Compound; Symmetry; Case; experiment; Theory; Remark; Result
K2NiF4-type Ca2O4Si; -; -; -; DFT (LDA); -; calculated smallest valence-to-conduction band gap at the same k-point 4.982 eV
gamma-CuI; F-43m, no. 216; at 1 GPa; CuI (F-43m) at ambient pressure: volume = 29.08 Å³/atom (diffraction); GFN1-xTB (tight binding); -; volume per atom 29.2 Å³ per atom
orthorhombic Hg2Mg2SeTe3; Fmm2, no. 42; -; -; PET-MAD-S 1.6 (machine-learned potential); -; "transverse sound velocity v_t of the polycrystalline aggregate 1.526 km s⁻¹; Debye temperature derived from elastic moduli 159.4 K"
trigonal GeSi3; P3m1, no. 156; at 4 GPa; Si0.75Ge0.25 (diamond-type random alloy, Fd-3m): highest zone-centre phonon = 502 cm⁻¹ (film, 300 K, Raman scattering); DFT-PBEsol; without LO-TO splitting; ω_max(Γ) 513 cm-1
trigonal Al3GaN4; P3m1, no. 156; at 5 GPa; Al0.75Ga0.25N (alloy, wurtzite, P63mc): band gap = 5.25 eV (film, 300 K, deep-UV photoluminescence); hybrid DFT (HSE06); -; calculated band gap E_g 4.92 eV
cubic SbTi3; Pm-3m, no. 221; -; -; DFT (r2SCAN); -; ΔE_f -0.40 eV atom⁻¹
rhombohedral Ga; R-3m, no. 166; at 1 GPa; -; DFT (r2SCAN); -; softest optical mode frequency at q = 0 (negative if unstable) 45.77 cm-1
ilmenite-type O3TiZn; R-3, no. 148; -; band gap = 3.06 eV; hybrid DFT (HSE06); -; calculated smallest valence-to-conduction band gap at the same k-point 4.888 eV
tetragonal AgInPt2; P4/mmm, no. 123; -; -; hybrid DFT (HSE06); without LO-TO splitting; ω_max(Γ) 181 cm-1
BaSnS3; C2/m; -; -; r²SCAN+SOC; -; volume per atom 26.3 Å³ per atom
hexagonal As2NiTi6; P-62m, no. 189; -; -; DFT-PBEsol; -; "softest optical mode frequency at q = 0 (negative if unstable) 149.3 cm-1; ab-plane electron-phonon resistivity at room temperature 140.8 μΩ cm; c-axis resistivity due to electron-phonon scattering at room temperature 25.09 μΩ cm; electron-phonon coupling constant λ 0.474; electron MFP at room temperature 2.816 nm"
tetragonal NZr2; I41/amd, no. 141; -; -; DFT-PBEsol; -; softest optical mode frequency at q = 0 (negative if unstable) 163.2 cm-1
rhombohedral NiPt; R-3m, no. 166; -; -; CHGNet 0.3.0 (machine-learned potential); without LO-TO splitting; ω_max(Γ) 205 cm-1
trigonal HMgPRa; P3m1, no. 156; -; -; DFT (r2SCAN); -; electron band mass 0.38 m0
SrAu2GaSn; Imm2; -; -; optB88-vdW; -; electronic density of states near the Fermi level (within about 0.2 eV) 0.474 states/eV per atom
tetragonal CaO4W; I41/a, no. 88; -; -; DD-PBE0; -; calculated smallest valence-to-conduction band gap at the same k-point 6.715 eV
orthorhombic In2La3; Immm, no. 71; -; -; BLYP; "doubtful: it relaxed to a cell whose proportions differ from the given one's by over 8%; without LO-TO splitting"; ω_max(Γ) 124 cm-1
rhombohedral CsLaO2; R3m, no. 160; -; -; PET-MAD-S 1.6 (machine-learned potential); -; softest optical mode frequency at q = 0 (negative if unstable) 36.83 cm-1
Ruddlesden-Popper Ba2O4Zr; I4/mmm, no. 139; -4.5% biaxial strain in the (001) plane; -; SevenNet-l3i5+D3(BJ) (machine-learned potential); -; softest optical mode frequency at q = 0 (negative if unstable) 93.33 cm-1
hexagonal Al3Pd2RhZr3; P-62m, no. 189; -; -; optB88-vdW; -; electronic density of states near the Fermi level (within about 0.2 eV) 0.654 states/eV per atom
monoclinic IrRh2S6Te3; C2/m, no. 12; -; -; PET-OMAD-S (machine-learned potential); -; "arithmetic mean of the Voigt and Reuss shear moduli 23.10 GPa; E_VRH 64.16 GPa; frequency of the highest optical mode at Γ in the computed cell 386.6 cm-1; Poisson's ratio (Hill) 0.389; longitudinal sound velocity v_l (polycrystalline) 4.428 km s⁻¹; transverse sound velocity v_t of the polycrystalline aggregate 1.889 km s⁻¹"
RbK2NaBr4; P2/m; -; -; HSE12s; -; calculated band gap E_g 5.38 eV
tetragonal FSTb; P4/nmm, no. 129; -; volume = 16.55 Å³/atom (diffraction); SevenNet-0 (machine-learned potential); -; volume per atom 16.6 Å³ per atom
monoclinic Ba2CaS4Sr; P2/m, no. 10; +2.25% uniaxial strain along [100]; -; hybrid DFT (HSE06); -; "longest center-to-vertex distance in the S coordination polyhedron 3.201 Å; mean transverse strain ε_trans -0.580 %"